DFT results

* RuS2 (space group Pnnm): r²SCAN+D3(BJ) average volume per atom 15.2 Å³/atom [experiment: RuS2 (Pa-3): volume = 14.72 Å³/atom (diffraction)]
* CaTi2Ga2 (space group P4/nmm): PBEsol theoretical density 4.510 g/cm3, mean nearest-neighbour distance 2.699 Å, cell parameter a 4.662 Å, c 9.327 Å, mean first-shell distance at the Ga site 2.781 Å
* WZrS3Se (space group P3m1), at 6 GPa: rev-vdW-DF2 average volume per atom 18.7 Å³/atom
* FePt6C3 (space group Cm): PBE average volume per atom 13.3 Å³/atom
* Sn3S5Se (space group P3m1), -1.5% biaxial strain in the (0001) plane: LDA CBM effective mass 0.31 m₀
* GeSi2N4 (space group Pm), +1.5% biaxial strain in the (100) plane, other dimensions held: GFN1-xTB (tight binding) hole effective mass mh* harmonically averaged over directions 1.952 m₀, E_strained − E_unstrained 6.403 meV atom⁻¹, mean in-plane normal stress in the tension-positive convention 5.645 GPa
* NbVO4 (space group Cmmm), +0.75% biaxial strain in the (001) plane: PBEsol (remark: not the ground state) cell parameter a 6.600 Å, lattice parameter b 6.686 Å, c 2.941 Å, theoretical density 5.319 g/cm3, mean nearest-neighbour distance 1.971 Å, shortest O–X distance (X in the first shell) 1.959 Å
* K2CdZnP2 (space group P-6m2): PBEsol G_VRH 23.95 GPa, Hill Young's modulus EH 58.87 GPa, elastic stiffness c11 108.1 GPa, elastic stiffness c12 39.91 GPa, elastic stiffness c13 10.48 GPa
* SrFe3O4 (space group R-3c): PBE+U maximum site-projected spin moment 3.740 μB
* Zr3NiSi4 (space group Pm): PBEsol formation energy from the elements -0.71 eV/atom
* Mg2ZnO3 (space group P-3m1), -0.8% uniaxial strain along [0001]: rigid-ion Morse (force field) average volume per atom 9.3 Å³/atom
* GeSn6C (space group Pm): PBEsol average volume per atom 27.7 Å³/atom